At the LDA level, tetragonal AgCuMgCa3 (I4/mmm) shows a ΔHf of -0.1 eV atom⁻¹.
According to PBEsol, tetragonal LaBaTe2 (P4/mmm) has a ΔHf of -1.6 eV atom⁻¹.
At the SOGGA level, rhombohedral AlGa4AsP4 (R3m) shows an average electron effective mass of 0.36 mₑ.
At the HSE06 level, monoclinic Al4Ga2PNAs4 (Cm) shows a lowest optical phonon frequency at Γ (imaginary shown as negative) of 82.24 cm-1.
According to PET-OMat-S (machine-learned potential), tetragonal Mo5Er (P4/mmm) has a lowest optical phonon frequency at Γ (imaginary shown as negative) of 72.22 cm-1.
According to r²SCAN0, wurtzite aluminum monophosphide has a calculated lowest direct bandgap of 4.234 eV. In experiments on AlP (F-43m), the smallest direct gap is 3.62 eV.
At the PBEsol level, La2ZnSn (Pmm2) shows a ΔHf of -0.5 eV atom⁻¹.
According to r²SCAN-L, Pb3S4 (Pbam) has a ΔHf of -0.5 eV atom⁻¹.
At the G0W0+BSE level, orthorhombic Li2H4O2BrI (Pmm2) shows a n at 589 nm including e–h interaction of 1.813.
According to MS-B86bl, cubic InAuYLi (F-43m) (using the LiYAuAl cell parameters) has a calculated electronic band gap of 0.2 eV.
According to rVV10, WZrS2Se2 (P3m1) (+1.6% biaxial strain in the (0001) plane, other dimensions held) has a lowest optical phonon frequency at Γ (imaginary shown as negative) of 18.65 cm-1.
According to PET-OMat-S (machine-learned potential), hexagonal ZnNb4GeC2 (P-6m2) has a volume per atom of 15 Å³ per atom.
At the WC level, cubic potassium tantalum oxide (Pm-3m) (+0.5% axial strain in the [110] direction) shows a calculated lowest direct bandgap of 2.719 eV. Measurements on unstrained KTaO3 (Pm-3m) find a smallest direct gap of 4.15 eV (295 K, spectroscopic ellipsometry).
According to vdW-DF3-opt1, trigonal AlPGeS (P3m1) has a calculated electronic band gap of 0.7 eV.
According to PET-OMat-S (machine-learned potential), HgGa2Se4 (P-42m) has a ΔHf of -0.5 eV atom⁻¹.
According to DD-PBE0, KAgPtF6 (P312) (on the lattice of RbAgPtF6) has a calculated lowest direct bandgap of 7.268 eV.
At the HSE06 level, Tl2BaSn2Te4 (C2/m) (+3% uniaxial strain along [010]) shows a calculated lowest direct bandgap of 1.168 eV.
According to PET-OMat-S (machine-learned potential), monoclinic Ga3Zr4Si5 (Cm) has a ΔHf of -0.6 eV atom⁻¹.
According to BEEF-vdW, tetragonal Co4WMoHf6 (I4/mmm) has a ΔHf of -0.2 eV atom⁻¹.
According to PET-OMAD-S (machine-learned potential), orthorhombic Al2Ru (Pnma) has a θD from the mean sound velocity of 540.9 K. In experiments on Al2Ru (orthorhombic TiSi2 type, Fddd), the Debye temperature is 520 K (ceramic, from elastic constants, ultrasonic pulse echo).
According to r2SCAN, SrCdSbH (P3m1) has an average electron effective mass of 0.25 mₑ.
According to BEEF-vdW, tetragonal dipalladium silicide (P4/nmm) has a density of electronic states g(E) within roughly 0.4 eV on either side of the Fermi level of 0.200 states/eV per atom.
At the rev-vdW-DF2 level, antiperovskite SnCa3O (Pm-3m) (ε_biax = +0.75% in the (111) plane) shows a volume per atom of 23 Å³ per atom. Experimentally, unstrained SnCa3O (Pm-3m) has a volume of 22.59 Å³/atom (diffraction).
According to LDA, monoclinic Zr2IClBr4 (Pm) has a calculated electronic band gap of 0.0 eV.